Computed values

## C40 MoSi2
DFT (PBEsol) results
volume: 13.2 Å³ per atom
observed: MoSi2 (I4/mmm): volume = 13.42 Å³/atom (diffraction)